First-principles data

Cr₁₂Co₃Ru in Fm3̄, #202 by PBEsol -> DOS near EF (about ±0.4 eV) 1.315 states/eV per atom, spin polarisation near the Fermi level -1.26 %, maximum spin magnetic moment on a single atom 0.861 μ_B, ΔE_mix vs. Pm3̄n Cr₃Ru and Pm3̄n Cr₃Co 3.760 meV/atom
InMnI₃ (110) in C2/m, #12, 8.5 Å thick by HSE12 (remark: not the ground state) -> VBM depth below vacuum 6.51 eV
Sc₁₀Sn₃Sb₃ in P31m, #157, In substituting for Sb (In_{Sb}), 1/9 substitution by HSE06 -> substitutional energy 1.18 eV
Rb₄NiO₄ (010) in C2/m, #12, 12.7 Å thick by HISS -> maximum spin magnetic moment on a single atom 0.941 μ_B
CaAgGe₂ in Pnma, #62, Y substituting for Ca (Y_{Ca}), 1/8 substitution by PBEsol -> DOS near EF (about ±0.4 eV) 0.271 states/eV per atom
α-thorium chloride (100), 9.7 Å thick by HSE06 -> E_vac − E_CBM 3.58 eV
CaRhAl₅ in P4/mmm, #123, Ga substituting for Al (Ga_{Al}) (12-fold site), 1/20 substitution by rev-vdW-DF2 (remark: doubtful) -> DOS near EF (about ±0.4 eV) 0.346 states/eV per atom
CaTiGeO5 in C2/c, Bi substituting for Ge, 1 in 4 by PBEsol -> calculated maximum gap around the Fermi energy 1.353 eV, calculated electronic gap between occupied and empty levels 0.000 eV
Sr₂Ca₆Ir (111) in Fm3̄m, #225, 6.5 Å thick by HSE06 (remark: doubtful) -> DOS near EF (about ±0.2 eV) 0.678 states/eV per atom
SrSiO3 in Pna21 by r2SCAN -> volume 17.1 Å3/atom [measured: SrSiO3 (C2/c): volume 14.92 Å³/atom (293 K, diffraction)]
Ni₉ZnSb₂ in P4/mmm, #123, Ga substituting for Zn (Ga_{Zn}), 1/4 substitution by r²SCAN+rVV10 (remark: doubtful: it includes the strain energy of another functional's geometry) -> substitutional energy -0.60 eV
Cu₂Cd₃HgGa₂Se₈ in C2, #5 by r2SCAN -> ΔE_mix vs. I4̄2m CuHg₂GaSe₄ and I4̄2m CuCd₂GaSe₄ 0.384 meV/atom, hole conductivity effective mass (directional harmonic mean) 0.229 m₀
MgLaNO (100) in Pca2₁, #29, 5.7 Å thick by r2SCAN -> VBM depth below vacuum 3.43 eV
Ag₂ZnSnO₄ in Pc, #7 by SevenNet-0 (machine-learned potential) -> E_form -0.91 eV/atom
chalcopyrite CuBSe₂ in I4̄2d, #122 by r2SCAN -> volume 16.9 Å3/atom
La₃ZnCd₂Ga₉ in F222, #22 by BEEF-vdW -> DOS near EF (about ±0.4 eV) 0.405 states/eV per atom, ΔE_mix vs. I4̄m2 LaZnGa₃ and I4̄m2 LaCdGa₃ 1.004 meV/atom